(NH4)3Ta2(NH)3Cl7 (Cmcm): theory against experiment

Volume: calculated: r²SCAN+rVV10 13.29 Å³/atom | measured: 12.52 Å³/atom (diffraction)